First-principles data

At the HSE06 level, CuTaO3 (R-3c) shows a calculated min. direct gap of 2.16 eV. In the lab, it shows a band gap of 2.23 eV (powder, diffuse reflectance).

According to HSE06, Sr₂PCl (Fd3̄m) has a calculated min. direct gap of 2.10 eV.

According to HSE06+D3, ordered In₀.₅Al₀.₅I₂ (I4̄2m) has a calculated min. direct gap of 3.40 eV, a crystallographic density D_x of 4.40 g/cm³ and an energy relative to competing phases of 18 meV/atom.

At the HSE06 level, HoRbO₂ (R3̄m) (remark: 4f levels left out) shows a calculated min. direct gap of 5.28 eV.

According to HSE06, NaGeI₃ (R3c) has a calculated min. direct gap of 2.28 eV.

At the HSE06 level, CuTe₂I (P2₁/c) shows a calculated min. direct gap of 1.62 eV. Experimentally, it has an optical gap of 1.2 eV (single crystal, 298 K, spectral reflectance).

According to r²SCAN, LaMgAlS4 (Ama2) has a calculated min. direct gap of 3.07 eV.

According to r²SCAN+rVV10, strontium disulfide (I4/mcm) has a calculated min. direct gap of 2.40 eV.